Calculated properties

| formula | symmetry | case | theory | remark | V/N [Å3/atom] | experiment |
|---|---|---|---|---|---|---|
| AlGaNP | Pm | 1 + 1 superlattice | DFT-PBE | - | 15.7 | - |
| Al | - | - | r2SCAN+rVV10 | - | 15.8 | volume = 16.60 Å³/atom (diffraction) |
| LaYRh2As2 | Imm2 | superlattice, 1/1 stacking | vdW-DF2 | - | 23.2 | - |
| Ta2NbCN2 | Amm2 | - | DFT-PBEsol | - | 11.4 | - |
| AlGaAs2 | P3m1 | 3 + 3 superlattice | MACE-MPA-0+D3(BJ) (machine-learned potential) | - | 22.9 | - |
| Hf2S2TeSe | Cm | 1 + 1 superlattice | r2SCAN+D3(BJ) | - | 25.6 | - |
| SnSi3 | Pmn21 | - | DFT-PBE | - | 23.8 | - |
| RuRhNi2 | P3m1 | - | PET-OMat-S (machine-learned potential) | - | 12.6 | - |
| Ta2CuAgS4 | P3m1 | 1 + 1 superlattice | vdW-DF-cx | - | 16.9 | - |
| perovskite BaSnO3 | - | - | DFT-PBEsol | - | 14.0 | volume = 13.87 Å³/atom (diffraction) |
| SrCd2As2 | P-3m1 | - | MACE-MPA-0 (machine-learned potential) | - | 26.5 | - |
| Ti2Ta2Si3Ge | Pm | - | PET-MAD-S 1.6 (machine-learned potential) | - | 15.7 | - |
| MoN | P63/mmc | - | PET-OMat-S (machine-learned potential) | - | 10.1 | MoN (P63mc): volume = 10.01 Å³/atom (diffraction) |
| RbAu3PBr | P3m1 | - | SevenNet-l3i5 (machine-learned potential) | - | 31.6 | - |
| HfZrN2 | P-6m2 | - | DFT-PBEsol | - | 11.6 | - |
| HfZrNbN3 | P3m1 | - | DFT-PBE | - | 11.6 | - |
| InGa2AsSb2 | P3m1 | - | PET-MAD-S 1.6 (machine-learned potential) | - | 28.7 | - |
| GaSc2N3 | P-3m1 | - | DFT-PBE | - | 10.9 | - |
| Zn2SeS | P3m1 | superlattice, 4/4 stacking | Stillinger-Weber (force field) | - | 21.3 | - |
| hexagonal LaBr3 | - | - | MACE-MPA-0 (machine-learned potential) | - | 32.4 | volume = 30.98 Å³/atom (diffraction) |
| WB4 | Immm | - | DFT-PBEsol | - | 8.5 | WB4 (P63/mmc): volume = 7.42 Å³/atom (diffraction) |
| rhombohedral BiAlO3 | R3c | - | DFT-PBE | - | 11.4 | - |
| rhodochrosite (MnCO3) | R-3c | - | DFT-PBEsol | not the ground state | 10.1 | volume = 10.28 Å³/atom (diffraction) |
| LiAgF | P2/m | 1 + 1 superlattice | DFT-PBEsol | - | 13.0 | - |
| Be2Fe2CoNiSi2 | P-4m2 | superlattice, 2/2 stacking | DFT-PBEsol | - | 9.5 | - |
| Hg2Zn2TeSSe2 | R3m | superlattice, 1/1 stacking | Stillinger-Weber (force field) | - | 25.8 | - |
| SnGe3Se2S2 | Pm | superlattice, 2/2 stacking | DFT-PBEsol | - | 22.0 | - |
| Al2Ga2SbAs3 | P3m1 | superlattice, 4/4 stacking | PET-MAD-S 1.6 (machine-learned potential) | - | 24.4 | - |
| Co2AgCuSn4 | P2/m | - | DFT-PBE | - | 19.7 | - |
| In2AlGaP2As2 | Pm | 1 + 1 superlattice | DFT (LDA) | - | 23.8 | - |
| 4H-Ag | - | - | PET-MAD-S 1.6 (machine-learned potential) | - | 17.5 | volume = 18.04 Å³/atom (diffraction) |
| MnCoAs4 | P2/m | - | SevenNet-0 (machine-learned potential) | - | 15.7 | - |